| crystal | symmetry | case | functional | result | experiment |
|---|---|---|---|---|---|
| N₈O₆ScSi₆Y₃ | No. 8 | - | PBEsol | density 4.147 g/cm³; mean distance to the nearest neighbour 1.783 Å; lattice constant a 10.63 Å; lattice constant b 10.71 Å; lattice constant c 4.843 Å; β of the conventional cell 90.57 ° | - |
| S₃SeSn₂ | No. 8 | - | LDA (VWN) | calculated smallest direct gap 1.041 eV | - |
| (1 0 0) AuRbS surface | No. 63 | 9.9 Å thick layer | PW91 | ionization energy 4.1 eV | - |
| SSe₃ | No. 144 | point defect Bi_S, 1 in every 9 substituted | PBEsol | lattice constant a 8.185 Å; lattice constant c 4.977 Å; mean distance from the doped site to its 2 nearest neighbours 2.760 Å; change in volume per atom 1.150 % | - |
| VMoN2 | P63/mmc | (10-10) surface, 12.1 Å film | r2SCAN | work function 4.6 eV | - |
| (1 0 0) MnP-type nickel monogermanide surface | - | 5.3 Å thick layer | PET-OMat-S (machine-learned potential) | surface energy 1.5 J/m2 | - |
| NbO₈TaTiV | No. 8 | - | LDA | mean distance from Nb to its 6 nearest neighbours 2.003 Å; mean distance from Ta to its 6 nearest neighbours 1.980 Å | - |
| (1 1 1) CuRu₃ surface | No. 221 | 6.5 Å thick layer | r2SCAN | net moment 0.4 μB/atom | - |
| Nb2GaC | P63/mmc | - | PBE | density of states within about 0.4 eV of the Fermi level 0.385 states/eV per atom | - |
| (1 0 0) SiSn surface | No. 119 | 13.4 Å thick layer | RPBE | work function 3.9 eV | - |
| MgZnSi2N4 | Pc | - | PET-OMAD-S (machine-learned potential) | energy of mixing from ZnSiN2 and MgSiN2 in the Pna21 structure -3.768 meV/atom | - |
| 4H-germanium | - | point defect Va_Ge (q = 0) (site 1 of 2), -3% biaxial strain in the (0001) plane, 32-atom supercell | PBE | calculated gap between filled and empty levels 0.000 eV | - |
| AsNb₃P₂ | No. 8 | - | PBEsol | mean distance from Nb to its 6 nearest neighbours 2.551 Å | - |
| (101̄0) Br₆MgSn₂ surface | No. 162 | 12.3 Å thick layer | PBEsol | mean distance to the nearest neighbour 2.714 Å; distance between the film's outermost nuclei 10.01 Å; shortest distance between two atoms 2.561 Å | - |
| Cu2Al3 | P-3m1 | (0001) surface, 10.0 Å film | PBEsol | work function 4.2 eV | - |
| 2H-stannic sulfide | - | two-dimensional (2D) nanosheet, 3-layer-thick film | PBEsol+D3 | calculated smallest direct gap 1.702 eV | bulk SnS2 (P-3m1): smallest direct gap 2.88 eV (optical measurement) |